Within MACE-MPA-0+D3(BJ) (machine-learned potential), Ir4Sb4Te3S (space group R3) is found to have a heat of formation of -0.46 eV atom⁻¹.
Within MS-PBEl, Cd2HgTe3 (space group Imm2) (remark: doubtful: it includes the strain energy of another functional's geometry) is found to have a heat of formation of -0.37 eV atom⁻¹.
ScPd₄Au₅ (space group P1̄, No. 2) was studied in HSE06 (remark: doubtful: it includes the strain energy of another functional's geometry), where its heat of formation equals -0.47 eV atom⁻¹.
PdCuSn₂ (space group P3̄m1, No. 164) was studied in N12 (remark: doubtful: it includes the strain energy of another functional's geometry), where its heat of formation equals -0.31 eV atom⁻¹.
Within LDA, LaCu2P2 (space group P-3m1) (remark: doubtful: it includes the strain energy of another functional's geometry) is found to have a heat of formation of -0.70 eV atom⁻¹.
cadmium germanium diphosphide chalcopyrite was studied in PET-MAD-S 1.6+D3(BJ) (machine-learned potential), where its heat of formation equals -0.16 eV atom⁻¹. Measurements on it find a formation enthalpy of -97.2 kJ/mol.
In3GaAl2As5P (space group Cm) was studied in SCAN+rVV10 (remark: doubtful: it includes the strain energy of another functional's geometry), where its heat of formation equals -0.40 eV atom⁻¹.
Ba₂La₂SbAs (space group Cmcm, No. 63) was studied in WC (remark: doubtful: it includes the strain energy of another functional's geometry), where its heat of formation equals -0.90 eV atom⁻¹.
Within PET-MAD-S 1.6 (machine-learned potential), Ta₃Au₂ (space group I4/mmm, No. 139) is found to have a heat of formation of -0.17 eV atom⁻¹.
Within WC, Ta2AuAl (space group P4/mmm) (remark: doubtful: it includes the strain energy of another functional's geometry) is found to have a heat of formation of -0.18 eV atom⁻¹.
AuAsTe (space group P1̄, No. 2) was studied in HSE06 (remark: doubtful: it includes the strain energy of another functional's geometry), where its heat of formation equals 0.03 eV atom⁻¹.
Pd5PtGe3 (space group Amm2) was studied in PET-OMat-S (machine-learned potential), where its heat of formation equals -0.52 eV atom⁻¹.
Within HSE06, stannite-type Cu₂HgSnTe₄ is found to have a heat of formation of -0.28 eV atom⁻¹.
Within PET-MAD-S 1.6 (machine-learned potential), TiTa₂W₂Mo₄ (space group C2/m, No. 12) is found to have a heat of formation of -0.13 eV atom⁻¹.
AgF2 (space group I4/mcm) was studied in HSE06 (remark: doubtful: it includes the strain energy of another functional's geometry), where its heat of formation equals -1.09 eV atom⁻¹. Measurements on AgF2 (Pbca) find a formation enthalpy of -360.1 kJ/mol (at 298 K, from a thermochemical table).
Within r²SCAN+rVV10+SOC, La2InGa (space group P4/mmm) is found to have a heat of formation of -0.64 eV atom⁻¹.
Within r2SCAN, TaNb2Ge2 (space group P4/mbm) is found to have a heat of formation of -0.46 eV atom⁻¹.
BaMgRu₂O₈ (space group I4̄, No. 82) was studied in LAK (remark: doubtful: it includes the strain energy of another functional's geometry), where its heat of formation equals -1.68 eV atom⁻¹.
A freestanding sheet of CdSn₅O₆ (space group Pm, No. 6) (1 ML) was studied in rev-vdW-DF2, where its heat of formation equals -1.25 eV atom⁻¹.
Within rev-vdW-DF2, Zr₂TiS₃Se₃ (space group R3, No. 146) is found to have a heat of formation of -1.45 eV atom⁻¹.
Within r2SCAN, TiNbSb (space group I4mm, No. 107) is found to have a heat of formation of -0.38 eV atom⁻¹.
Within MS0, Zr₃Pd₂NiAl₃ (space group P6̄2m, No. 189) is found to have a heat of formation of -0.82 eV atom⁻¹.
Within LDA, Tl₂SeBr₆ (space group I4/m, No. 87) (remark: doubtful: it includes the strain energy of another functional's geometry) is found to have a heat of formation of -0.78 eV atom⁻¹.
Within MS-B86bl, Mg₆Rh₂Pd (space group P3̄m1, No. 164) (remark: doubtful: it includes the strain energy of another functional's geometry) is found to have a heat of formation of -0.40 eV atom⁻¹.
Hf₄Ti₂SiGe₃ (space group Cm, No. 8) was studied in r2SCAN, where its heat of formation equals -0.65 eV atom⁻¹.
Sc₃Pd₁₂In (space group P4/mmm, No. 123) was studied in HSE06, where its heat of formation equals -0.94 eV atom⁻¹.
PtAu₂Zn (space group P4mm, No. 99) was studied in BEEF-vdW, where its heat of formation equals -0.20 eV atom⁻¹.
InGaP₂ (space group Cmmm, No. 65) was studied in HSE06, where its heat of formation equals -0.34 eV atom⁻¹.
ZrTiNb₂Mn₈ (space group P3m1, No. 156) was studied in WC (remark: doubtful: it includes the strain energy of another functional's geometry), where its heat of formation equals -0.22 eV atom⁻¹.
germanium ditelluride (GeTe₂) (space group I4̄2d, No. 122) was studied in PET-OMAD-S (machine-learned potential), where its heat of formation equals 0.05 eV atom⁻¹.
Ti₃PN (space group Cmcm, No. 63) was studied in LDA (remark: doubtful: it includes the strain energy of another functional's geometry), where its heat of formation equals -1.70 eV atom⁻¹.
Within PBEsol, zinc metasilicate (ZnSiO₃) (space group Pnc2, No. 30) is found to have a heat of formation of -2.10 eV atom⁻¹. In experiments on ZnSiO3 (phase not stated), the formation enthalpy is -294.6 kcal/mol (298 K).